Computed values

[DFT-PBE] CuCo3 (space group Cmmm): electronic density of states near the Fermi level (within about 0.2 eV) = 1.186 states/eV per atom, mean Fermi speed = 2.608 10⁵ m/s, spin polarization ratio near the Fermi energy = -72.93 %, max. atomic spin moment m_s = 1.668 Bohr magnetons
[DFT-PBEsol] HfSnO4 (space group P2/c): electron effective mass m* = 0.41 mₑ
[MACE-MPA-0 (machine-learned potential)] MgIn2HfO6 (space group P-3m1) (remark: without LO-TO splitting): highest phonon wavenumber at q = 0 (without LO–TO splitting) = 582 cm^-1
[DFT (LDA)] ordered HgS0.5Te0.5 (space group P-4m2): lowest optical-branch frequency at the BZ center (negative for an imaginary mode) = 17.59 cm^-1
[SevenNet-l3i5 (machine-learned potential)] MoP (space group P-6m2) (remark: without LO-TO splitting): highest phonon wavenumber at q = 0 (without LO–TO splitting) = 370 cm^-1; vs expt.: highest zone-centre phonon 409 cm⁻¹ (single crystal, Raman at room temperature)
[PBE+D3(BJ)] Fe4S3Te (space group P4mm): magnetization M = 0.0 μB/atom
[DFT-PBEsol] Ru2PtAgAl (space group I4mm), +4.5% uniaxial strain along [110], other dimensions held: calculated bandgap energy = 0.0 eV
[SevenNet-l3i5+D3(BJ) (machine-learned potential)] Sc4GeO8 (space group C2/m): shear modulus (VRH average) = 50.86 GPa, Young's modulus (Voigt–Reuss–Hill average) = 134.3 GPa, Poisson's ratio ν_H in the Hill approximation = 0.320, polycrystalline longitudinal elastic wave velocity v_l = 6.900 km/s, polycrystalline transverse sound velocity = 3.551 km/s, elastic Debye temperature θ_D = 516.5 K
[DFT-PBEsol] calcite-type NaNO3, +1.2% biaxial strain in the (0001) plane (remark: without LO-TO splitting): highest phonon wavenumber at q = 0 (without LO–TO splitting) = 1410 cm^-1; vs expt.: NaNO3 (R-3c): highest zone-centre phonon 1384 cm⁻¹ (powder, film, micro-Raman)
[MACE-MPA-0 (machine-learned potential)] MgCd2Se3 (space group I-4m2): heat of formation = -0.8 eV/atom
[PET-MAD-S 1.6 (machine-learned potential)] CaHgBiF (space group P4/nmm) (remark: doubtful: it relaxed to a cell whose proportions differ from the given one's by over 8%): cell volume per atom = 24 Å³ per atom
[DFT-HSE06] Pb3ZrTi2O9 (space group P4mm), +2.4% biaxial strain in the (100) plane: calculated bandgap energy = 3.2 eV